## Mg2CdZnO4 (space group No. 123), uniaxially strained by -2% along [110]
DFT-PBE results
volume per atom: 11.0 A^3/atom

## Ta3V (space group No. 10)
PET-OMAD-S (machine-learned potential) results
volume per atom: 16.6 A^3/atom

## Cd5Hg3S7Se (space group No. 160), uniaxially strained by +4.5% along [0001]
DFT-PBE results
volume per atom: 27.4 A^3/atom

## ordered Ge0.75Si0.25O2 (space group No. 3)
rigid-ion Morse (force field) results
volume per atom: 9.1 A^3/atom

## trigonal Se, +0.8% (0001) biaxial strain
PBEsol+D3 results
volume per atom: 23.9 A^3/atom
measured: unstrained Se (P3221): volume 27.10 Å³/atom (diffraction)

## beta-Cu2Se
DFT-PBE results
volume per atom: 16.6 A^3/atom
measured: Cu2Se (F-43m): volume 16.60 Å³/atom (diffraction)

## β-quartz SiO2, -0.8% (11-20) biaxial strain
non-SCC DFTB (tight binding) results
volume per atom: 12.9 A^3/atom
measured: unstrained SiO2 (P6222): volume 13.23 Å³/atom (diffraction)

## Nb4VSe8 (space group P63/mmc), at 2 GPa
PET-OMat-S (machine-learned potential) results
volume per atom: 20.3 A^3/atom

## CdGePAs (space group No. 160)
PET-MAD-S 1.6 (machine-learned potential) results
volume per atom: 24.5 A^3/atom

## Ba3SeTe2 (space group No. 187)
DFT-PBEsol results
volume per atom: 40.0 A^3/atom

## TiTaC2 (space group No. 123)
PET-OMat-S (machine-learned potential) results
volume per atom: 10.7 A^3/atom

## BaSrHf2O6 (space group No. 225)
SevenNet-l3i5 (machine-learned potential) results
volume per atom: 14.5 A^3/atom

## SnO2 (space group C2/c)
rigid-ion Morse (force field) results
volume per atom: 15.2 A^3/atom
measured: SnO2 (P42/mnm): volume 11.92 Å³/atom (diffraction)

## In6Ga2Te7S (space group No. 38), under 1 GPa pressure
TPSS results
volume per atom: 28.9 A^3/atom

## Cs6Cr2O5 (space group No. 8)
DFT-PBE results
volume per atom: 27.2 A^3/atom

## CdCoO2 (space group No. 26), AFM, alternating (001) planes
DFT-PBEsol results
volume per atom: 13.5 A^3/atom

## hexagonal MoP
SevenNet-0 (machine-learned potential) results
volume per atom: 14.6 A^3/atom
measured: volume 14.35 Å³/atom (diffraction)

## KNaMnF4 (space group I4mm)
SevenNet-l3i5 (machine-learned potential) results
volume per atom: 16.3 A^3/atom

## orthorhombic SiS2, uniaxially strained by -1.5% along [010]
PBE+D3 results
volume per atom: 24.5 A^3/atom
measured: unstrained SiS2 (Ibam): volume 24.65 Å³/atom (diffraction)

## B2NP (space group No. 160), +0.75% (0001) biaxial strain
GFN1-xTB (tight binding) results
volume per atom: 9.1 A^3/atom

## ZrSnS3Se (space group P3m1), +0.75% uniaxial strain along [1-100]
PBE+D3(BJ) results
volume per atom: 22.8 A^3/atom

## TaV3C4 (space group No. 65)
PET-OMAD-S (machine-learned potential) results
volume per atom: 9.3 A^3/atom

## alpha′-CoFe, uniaxially strained by +2.4% along [001]
SevenNet-l3i5 (machine-learned potential) results
volume per atom: 11.4 A^3/atom
measured: unstrained CoFe (Pm-3m): volume 11.66 Å³/atom (diffraction)

## RuCoGeSi (space group P4mm)
SevenNet-0 (machine-learned potential) results
volume per atom: 12.4 A^3/atom

## GaP (space group R-3m)
DFT-PBE results
volume per atom: 21.0 A^3/atom
measured: GaP (F-43m): volume 20.24 Å³/atom (diffraction)

## CuGeO2 (space group No. 129)
rev-vdW-DF2 results
volume per atom: 13.4 A^3/atom

## Pt5PdGe2Si (space group No. 38), +0.8% (001) biaxial strain
MACE-MPA-0 (machine-learned potential) results
volume per atom: 15.4 A^3/atom

## ordered Zr0.5Hf0.5O2 (space group No. 59)
DFT-PBE results
volume per atom: 11.5 A^3/atom

## ZrTiO4 (space group I-4m2), +0.5% uniaxial strain along [110]
SevenNet-l3i5 (machine-learned potential) results
volume per atom: 13.3 A^3/atom

## AgAu6Mg5 (space group P3m1)
DFT-PBEsol results
volume per atom: 18.0 A^3/atom

## BeZn2 (space group Amm2), -1% biaxial strain in the (100) plane
DFT-PBE results
volume per atom: 12.5 A^3/atom

## SrGa2Se4 (space group No. 66), +2.4% (010) biaxial strain
DFT-PBEsol results
volume per atom: 27.0 A^3/atom